{"compound": "Tl₂ZnSiTe₄", "space_group": "I4̄2m", "system": "(100) facet, slab thickness = 16.7 Å", "method": "HSE06", "calculated smallest direct gap [eV]": 1.212}
{"compound": "Ra₂ScCuO₄", "space_group": "P4/mmm", "system": "Sn dopant on a Sc site, 1 in every 4 substituted", "method": "PBEsol", "remark": "doubtful: the moment doesn't fit the electron count, so bands are partly filled on this k-mesh", "total spin moment per cell [μ_B]": 0.778, "highest spin magnetic moment among all atomic sites [μ_B]": 0.017}
{"compound": "Ba₂AuZn₃", "space_group": "Fmmm", "method": "BEEF-vdW", "electronic DOS in a window of about ±0.4 eV centered on the Fermi energy [states/eV per atom]": 0.714}
{"compound": "MgHfFe4", "space_group": "F-43m", "system": "neutral Fe-on-Hf antisite, 24-atom cell, from the pure elements", "method": "PBEsol", "energy of formation [eV]": 2.02}
{"compound": "Heusler TiCo₂Al", "space_group": "Fm3̄m", "measured": "ordered moment 0.35 μB (for Co)", "method": "rSCAN", "electronic DOS in a window of about ±0.4 eV centered on the Fermi energy [states/eV per atom]": 0.338, "spin polarization near E_F [%]": 90.01, "highest spin magnetic moment among all atomic sites [μ_B]": 0.782}
{"compound": "ZrS₂", "space_group": "R3̄m", "system": "ultrathin sheet, number of layers: 3", "method": "rVV10", "electron effective mass [m0]": 0.50}
{"compound": "Ti₁₂Al₆C₅N", "space_group": "P3̄1m", "method": "PET-OMat-S (machine-learned potential)", "volume [Å^3/atom]": 13.9}
{"compound": "Pb₄SSeTe₂", "space_group": "Pm", "method": "revPBE0", "calculated maximum gap around the Fermi energy [eV]": 1.314, "calculated gap between the highest occupied and lowest unoccupied levels [eV]": 1.314}
{"compound": "Na₂YInI₆", "space_group": "R3", "system": "Hg dopant on a Na site (site 2 of 2), 1 in every 6 substituted", "method": "r2SCAN+rVV10", "total spin moment per cell [μ_B]": 1, "highest spin magnetic moment among all atomic sites [μ_B]": 0.414}
{"compound": "Ba2Ag2AsSb", "space_group": "P-6m2", "method": "r2SCAN", "lattice parameter a [Å]": 4.755, "lattice parameter c [Å]": 9.154}
{"compound": "LaIr₂GaGe", "space_group": "P4/nmm", "system": "(100) facet, slab thickness = 6.3 Å", "method": "r2SCAN", "average distance from each atom to its closest neighbor [Å]": 2.589, "film thickness (nucleus to nucleus) [Å]": 4.711, "shortest interatomic distance [Å]": 2.402}
{"compound": "ScAlV2O8", "space_group": "I-4m2", "method": "TM", "formation energy [eV per atom]": -2.67}
{"compound": "TiPt₂Cu", "space_group": "P4/mmm", "system": "(110) facet, slab thickness = 11.4 Å", "method": "optB88-vdW", "workfunction [eV]": 4.99}
{"compound": "ScRhGaAl₄", "space_group": "P4/mmm", "system": "Cd dopant on an Al site, 1 in every 16 substituted", "method": "HSE06", "substitutional energy [eV]": 0.87}
{"compound": "FeIr₂Rh", "space_group": "Pmm2", "system": "(110) facet, slab thickness = 8.7 Å", "method": "PBEsol", "remark": "not the ground state", "net magnetization [μB/atom]": 0.61}
{"compound": "CuAg₂InTiSe₄", "space_group": "P4̄2m", "method": "PBEsol", "remark": "doubtful", "static relative permittivity": 11.6}
{"compound": "CaRhZn", "space_group": "Pnma", "system": "(110) surface, 11.1 Å film", "method": "r2SCAN+rVV10", "electronic DOS in a window of about ±0.2 eV centered on the Fermi energy [states/eV per atom]": 0.429}
{"compound": "Mg6Pt2Ag", "space_group": "P-3m1", "method": "OFR2", "electronic DOS in a window of about ±0.2 eV centered on the Fermi energy [states/eV per atom]": 0.355}
{"compound": "Bi₄Te₄SO", "space_group": "P2/m", "method": "HSE06+D3(BJ)", "formation energy [eV per atom]": -0.35}
{"compound": "Rh₂PtAl", "space_group": "I4̄m2", "system": "Pb dopant on an Al site, 1 in every 8 substituted", "method": "r2SCAN+rVV10", "substitutional energy [eV]": 2.41}
{"compound": "Mg₄W₃TeO₁₆", "space_group": "C2", "method": "r2SCAN", "mixing energy relative to MgWO₄ and MgTeO₄ in the P2/c structure [meV per atom]": -5.799}
{"compound": "Ta₂Si", "space_group": "I4/mcm", "method": "WC", "electronic DOS in a window of about ±0.4 eV centered on the Fermi energy [states/eV per atom]": 0.596}
{"compound": "Rh₄Ni₃Ge", "space_group": "I4/mmm", "system": "(100) facet, slab thickness = 9.5 Å", "method": "r2SCAN", "remark": "doubtful", "electronic DOS in a window of about ±0.2 eV centered on the Fermi energy [states/eV per atom]": 0.945, "spin polarization near E_F [%]": -42.08, "highest spin magnetic moment among all atomic sites [μ_B]": 1.085}
{"compound": "L12 MnPt3", "space_group": "Pm-3m", "system": "Pb substituting for Mn, 1 in 8", "method": "PBEsol", "spin polarization near E_F [%]": 30.99, "total spin moment per cell [μ_B]": 29.37, "highest spin magnetic moment among all atomic sites [μ_B]": 3.818}
{"compound": "AgCu", "space_group": "R3̄m", "method": "r2SCAN+rVV10", "formation energy [eV per atom]": 0.10}
{"compound": "Ge5Si3C6", "space_group": "Cm", "system": "Sb substituting for Ge (site 4 of 5), 1 in 15", "method": "r2SCAN", "electronic DOS in a window of about ±0.4 eV centered on the Fermi energy [states/eV per atom]": 0.138}
{"compound": "TiV3Mo8", "space_group": "P-4m2", "method": "r2SCAN", "electronic DOS in a window of about ±0.4 eV centered on the Fermi energy [states/eV per atom]": 0.930, "spin polarization near E_F [%]": 31.21, "highest spin magnetic moment among all atomic sites [μ_B]": 1.262}
{"compound": "ordered MoS₀.₅Te₁.₅", "space_group": "C2/m", "system": "ultrathin sheet, number of layers: 2", "method": "r2SCAN+rVV10", "average distance from each atom to its closest neighbor [Å]": 2.562, "height difference Δz between the highest and lowest atoms [Å]": 10.60, "average spacing between neighboring layers [Å]": 6.940}
{"compound": "Mg₃Se₂Te", "space_group": "Cc", "system": "(010) facet, slab thickness = 6.5 Å", "method": "LDA", "IP [eV]": 5.77}
{"compound": "Pt₃PdSe₈", "system": "neutral Pt antisite on the Pd site in a sheet, supercell size: 48 atoms", "method": "HSE06", "calculated maximum gap around the Fermi energy [eV]": 1.433, "calculated gap between the highest occupied and lowest unoccupied levels [eV]": 1.433}
{"compound": "BaAg₂Sb₂", "space_group": "P4/nmm", "system": "(110) facet, slab thickness = 9.5 Å", "method": "MS0", "remark": "doubtful: it includes the strain energy of another functional's geometry", "γ_surf [J/m²]": 0.65}
{"compound": "TaSn₂Pt₂Se₁₀", "space_group": "P3̄m1", "system": "neutral Ta antisite on the Pt site, supercell size: 45 atoms", "method": "r2SCAN", "electronic DOS in a window of about ±0.4 eV centered on the Fermi energy [states/eV per atom]": 0.248}